First-principles data

## NbSn2S6 (C2/m), sheet, 1 layer
rVV10 results
energy of formation: -0.58 eV/atom

## ScSe5 (Cmcm), sheet, 1 layer
r²SCAN+rVV10+SOC results
remark: doubtful: it includes the strain energy of another functional's geometry
energy of formation: -0.64 eV/atom

## Al₃InPAsSb₂ (Amm2, orthorhombic)
r²SCAN+rVV10 results
remark: doubtful: it includes the strain energy of another functional's geometry
energy of formation: -0.33 eV/atom

## Na₄Y₂ScInSe₈ (C2/m, monoclinic)
HSE06 hybrid DFT results
energy of formation: -1.64 eV/atom

## In₆Al₃GaP₁₀ (Pm, monoclinic)
SOGGA results
energy of formation: -0.25 eV/atom

## Zr₂NbCN₂ (I4/mmm, tetragonal)
r²SCAN-L results
remark: doubtful: it includes the strain energy of another functional's geometry
energy of formation: -1.46 eV/atom

## Ag₆SiSO₈ (I4₁/amd, tetragonal)
SevenNet-0+D3(BJ) (machine-learned potential) results
energy of formation: -0.99 eV/atom

## PdCuGa (I4mm, tetragonal)
WC results
energy of formation: -0.33 eV/atom

## PbCdSn2S4 (Pm), sheet, 1 layer
DFT-LDA results
remark: doubtful: it includes the strain energy of another functional's geometry
energy of formation: -0.47 eV/atom

## BaSrIr₂Rh₄In₈ (P2/m, monoclinic)
r2SCAN meta-GGA results
energy of formation: -0.41 eV/atom

## HfSeHBr (R3m)
HSE06+D3(BJ) results
remark: doubtful: it includes the strain energy of another functional's geometry
energy of formation: -1.35 eV/atom

## V12AlSn3 (Fm-3)
DFT (PBEsol) results
energy of formation: -0.13 eV/atom

## Mg₂SiGeO₆ (C2/m, monoclinic)
rSCAN results
remark: doubtful: it includes the strain energy of another functional's geometry
energy of formation: -2.58 eV/atom

## Ta₂NbP₃ (R32, rhombohedral)
HSE06 hybrid DFT results
remark: doubtful: it includes the strain energy of another functional's geometry
energy of formation: -1.13 eV/atom

## HfZrTaS₆ (P312, trigonal)
r²SCAN+D3(BJ) results
energy of formation: -1.64 eV/atom

## Mg₃HfAu₄ (P4/mmm, tetragonal)
HSE06 hybrid DFT results
remark: doubtful: it includes the strain energy of another functional's geometry
energy of formation: -0.55 eV/atom

## Ba₄SbAsH₂ (Imma, orthorhombic)
HSE06 hybrid DFT results
energy of formation: -1.01 eV/atom

## CeTi₂O₆ (P3̄1m, trigonal)
SCAN+rVV10 results
remark: doubtful: it includes the strain energy of another functional's geometry
energy of formation: -3.56 eV/atom
expt.: CeTi2O6 (C2/m): formation enthalpy = -2949 kJ/mol (298 K, oxide melt drop solution calorimetry)

## Ni₂Cu₃In₅ (Cm, monoclinic)
DFT-LDA results
remark: doubtful: it includes the strain energy of another functional's geometry
energy of formation: -0.09 eV/atom

## Ti7Ni3 (P63mc)
HSE06 hybrid DFT results
remark: doubtful: it includes the strain energy of another functional's geometry
energy of formation: -0.16 eV/atom

## W2C3 (Imm2)
DFT (PBEsol) results
energy of formation: 0.71 eV/atom

## TiNb2Ru3 (P-3m1)
SevenNet-l3i5 (machine-learned potential) results
energy of formation: -0.36 eV/atom

## Al8P5Bi2As (Pm)
r2SCAN meta-GGA results
energy of formation: -0.47 eV/atom

## Ba₂CuZn (R3m, rhombohedral)
r2SCAN meta-GGA results
energy of formation: -0.12 eV/atom

## Ga4Se3S (Cm)
PET-MAD-S 1.6+D3(BJ) (machine-learned potential) results
energy of formation: -0.72 eV/atom

## Pb7S3Se4 (C2/m)
HSE06 hybrid DFT results
energy of formation: -0.59 eV/atom

## Pb₂Ge₈Se₃STe₆ (Cm, monoclinic)
r2SCAN meta-GGA results
energy of formation: -0.16 eV/atom

## In₅PAs₃Sb (Imm2, orthorhombic)
PET-OMat-S (machine-learned potential) results
energy of formation: -0.19 eV/atom

## Pt₃Ni₂Au (P4/mmm, tetragonal)
r2SCAN meta-GGA results
remark: doubtful: it includes the strain energy of another functional's geometry
energy of formation: -0.07 eV/atom

## CaZnPb (P6₃mc, hexagonal)
r²SCAN+SOC results
energy of formation: -0.50 eV/atom

## AgAu₃Hg₄SeS₃ (P1, triclinic)
r2SCAN meta-GGA results
remark: doubtful: it relaxed to a cell whose proportions differ from the given one's by over 8%
energy of formation: -0.16 eV/atom

## CaPbSn₂Te₂S₂ (Imma, orthorhombic)
r2SCAN meta-GGA results
energy of formation: -0.74 eV/atom